HSE06+D3 predicts that CsYCdSe3 [Cmcm] has a net moment of 0.00 μB/atom.
Experiment gives Cu2PbSiS4 (α, trigonal) a band gap of 1.69 eV. DFT-r2SCAN predicts that Cu2PbSiS4 [P3221] has a calculated band gap of 1.57 eV.
DFT-r2SCAN predicts that Mg31ZrC48 [Cm] has a volume of 10.9 Å³/atom.
DFT-HSE06 gives δ-strontium metasilicate a calculated least direct gap of 6.26 eV.
DFT-r2SCAN gives Ta2Be3Al [P63/mmc] a calculated band gap of 0.00 eV.
As measured, Al7Fe5Er (alloy, I4/mmm) has a saturation moment per atom of 0.1 μB (2 K, magnetization). DFT-r2SCAN gives Al7Fe5Er [Imm2] (remark: 4f moments left out) a net moment of 0.80 μB/atom.
r²SCAN+rVV10 gives the (10-11) surface of Ti3NbSn2C2 [P3m1] a surface energy of 1.99 J/m2.
DFT-r2SCAN gives TiPo [P63/mmc] (treated as non-magnetic) a density of 9.05 g/cm³, a cohesive energy of 3.65 eV/atom and a states at Fermi level of 0.76 per eV per atom.
HSE06, as a correction to r²SCAN gives the (110) facet of GaY3O6 [Cmc21] an electron affinity by HSE06 of 0.80 eV and an ionisation energy by HSE06 at the most stable face of 6.29 eV.
r²SCANh gives Ag8WGe7Si8P24 [Cm] (remark: the magnetic order is undecided) a net moment of 0.00 μB/atom.
DFT-r2SCAN gives Ti3Al2O [P4132] an energy of the cheapest swap of two unlike atoms of 2.80 eV.
HSE06+D3 gives MoSnO2 [C2/m] a largest atomic moment of 1.58 μB, a magnetisation of 0.00 T and a lead of parallel spins over the best other order of -187 meV per magnetic atom.